DFT results

tetragonal barium molybdate / PBE+U (remark: without LO-TO splitting) / highest phonon wavenumber at q = 0 (without LO–TO splitting) 876 cm-1; vs observed: highest zone-centre phonon 892 cm⁻¹ (spontaneous Raman)
LiNiPO4 (space group Pnma) / PBE+D3 (remark: D3 may have made this false; without LO-TO splitting) / highest phonon wavenumber at q = 0 (without LO–TO splitting) 1082 cm-1